[PBEsol] 21R-SiC in No. 160, (101̄0) in-plane biaxial strain of +1.6%: cell volume per atom = 10.6 Å3/atom; vs experimental value: unstrained SiC (P3m1): volume 10.34 Å³/atom (diffraction)